Simulation summary

* In2GaAlO6 in P-6m2, -4.5% biaxial strain in the (0001) plane: PBE cell volume per atom 11.0 A^3/atom
* orthorhombic Lu2RuCoC2 in No. 47: MACE-MPA-0 (machine-learned potential) lowest q = 0 optical phonon frequency ν_opt (minus sign if imaginary) 69.69 1/cm
* rhombohedral GaAlAsSb in No. 160: PBE G_Hill 32.10 GPa, polycrystalline Young's modulus (Hill) 79.91 GPa, C11 97.71 GPa, C12 31.01 GPa, C13 25.88 GPa, C33 108.3 GPa
* β-GaSe in P63/mmc, started as P63/mmc: HSE06 calculated E_g 1.75 eV [lab value: band gap 1.94 eV (photoconductivity onset)]
* hcp metallic silver: CHGNet 0.3.0 (machine-learned potential) C44 13.27 GPa, Poisson's ratio (Voigt–Reuss–Hill average) 0.402, polycrystalline longitudinal elastic wave velocity v_l 3.089 km s⁻¹, S-wave velocity of the polycrystalline material 1.253 km s⁻¹, θ_D from the mean sound velocity 161.2 K [lab value: Ag (Fm-3m): longitudinal speed of sound 3.65 km/s (isotropic), transverse speed of sound 1610 m/s (298 K), Debye temperature 226 K (from elastic constants, T to 0 K); Ag (fcc, Fm-3m): Poisson's ratio 0.37 (298 K)]
* tetragonal LaYAl2O6 in No. 123, +3% (001) biaxial strain: PW91 cell volume per atom 11.1 A^3/atom
* Li2NbO2 in C2/m: PBEsol cell volume per atom 8.8 A^3/atom
* orthorhombic CaNiBO4 in No. 37: PBE+U maximum atom-resolved spin moment 2.060 μ_B
* CrN in P63/mmc: r2SCAN (remark: doubtful: it includes the strain energy of another functional's geometry) enthalpy of formation -0.49 eV/atom [lab value: CrN (Fm-3m): formation enthalpy -29.8 kcal/mol (298 K)]
* CaZn3O4 in Pmm2: RPBE average electron effective mass 0.27 m_e
* rhombohedral In4NP3 in No. 160: PBE calculated density 4.946 g/cm³, average nearest-neighbor distance 2.430 Å, length of lattice vector a 4.062 Å, lattice constant c 39.91 Å, average In-site bond length (first coordination sphere) 2.485 Å
* tetragonal VIr, +0.75% (001) biaxial strain: PBE (remark: without LO-TO splitting) highest-frequency Γ mode without LO–TO splitting 231 1/cm
* orthorhombic H2HgGeO4 in No. 26, in the H2HgSiO4 lattice: r2SCAN (remark: doubtful: a control may not isolate what it is meant to, or may not be quite as described) average electron effective mass 0.28 m_e
* monoclinic Li4NiPdAs4 in No. 12, +0.5% (001) biaxial strain: PBE DOS within ~0.2 eV of E_F 0.194 states/eV per atom
* tetragonal MoTiN2 in No. 123: r2SCAN cell volume per atom 9.8 A^3/atom
* hexagonal titanium(IV) selenide in No. 194: rVV10 cell volume per atom 22.9 A^3/atom [lab value: TiSe2 (P-3m1): volume 21.60 Å³/atom (diffraction)]
* Na9Ga4 in Cmcm, at 2 GPa: r2SCAN maximum distance from Na to its first-shell neighbors 3.796 Å, volumetric change -9.209 %
* LaAlO3 in Imma, +2% uniaxial strain along [001]: PBEsol calculated E_g 3.64 eV [lab value: unstrained LaAlO3 (perovskite, R-3c): band gap 5.6 eV]
* tetragonal ordered Cd0.25Hg0.75Br2 in No. 111, -2% (001) biaxial strain: PBE+D3(BJ) energy relative to the unstrained structure 1.582 meV atom⁻¹, mean in-plane stress (negative in compression) -0.370 GPa
* hexagonal Ti2Fe3Ga in No. 194: PBE (remark: doubtful) magnetic moment 0.54 μ_B/atom
* cubic WSiO4 in No. 216: MACE-MPA-0 (machine-learned potential) (remark: without LO-TO splitting) highest-frequency Γ mode without LO–TO splitting 1014 1/cm
* orthorhombic Pb2BiNbO6 in No. 38, -3% (010) biaxial strain: r2SCAN maximum distance from Nb to its first-shell neighbors 1.900 Å, relative change in the (010) interplanar spacing 2.878 %
* Sn2Ge2SSe3 in Pm, +5.4% shear strain between [010] and [001]: rev-vdW-DF2 average nearest-neighbor distance 2.636 Å, shortest bond length from Se to its first coordination sphere 2.574 Å, maximum distance from Se to its first-shell neighbors 2.805 Å
* trigonal ordered Ta0.5Nb0.5N in No. 164, +2.4% biaxial strain in (0001), no Poisson relaxation: PBE average nearest-neighbor distance 2.242 Å, shortest bond length from Nb to its first coordination sphere 2.243 Å, maximum distance from Nb to its first-shell neighbors 2.259 Å
* hexagonal lanthanum(III) oxide in No. 191, initial space group P-62m: GW (G0W0 from PBE) calculated minimum direct energy gap 3.144 eV [lab value: La2O3 (C-form, Ia-3): optical gap 5.6 eV (film, onset of strong absorption, UV absorption edge)]
* PdPtSe2S2, two-dimensional structure, ε_xx = +2.25%, other strain components zero, x ∥ shortest lattice vector: HSE06@PBE EA 4.04 eV
* AlB2-type scandium diboride in No. 191, uniaxial strain ∥ [1-100]: -0.5%: PBE (remark: without LO-TO splitting) highest-frequency Γ mode without LO–TO splitting 785 1/cm
* monoclinic V3CN2 in No. 12: PET-OMat-S (machine-learned potential) enthalpy of formation -0.85 eV/atom
* trigonal ordered Si0.5Ge0.5 in No. 156, uniaxial strain ∥ [0001]: -1%: PBEsol length of lattice vector a 3.939 Å, lattice constant c 9.521 Å, calculated density 3.923 g/cm³, average nearest-neighbor distance 2.382 Å, shortest bond length from Si to its first coordination sphere 2.341 Å, maximum distance from Si to its first-shell neighbors 2.404 Å
* Ni3SeO6 in R3: HSE06 (remark: not the ground state) magnetic moment 0.60 μ_B/atom
* tetragonal MoRu2Co in No. 123: MACE-MPA-0 (machine-learned potential) C44 169.9 GPa, Poisson's ratio (Voigt–Reuss–Hill average) 0.293, polycrystalline longitudinal elastic wave velocity v_l 6.492 km s⁻¹, S-wave velocity of the polycrystalline material 3.513 km s⁻¹, θ_D from the mean sound velocity 490.4 K
* Cs4Cl3Br in Pmmm: LDA calculated E_g 4.57 eV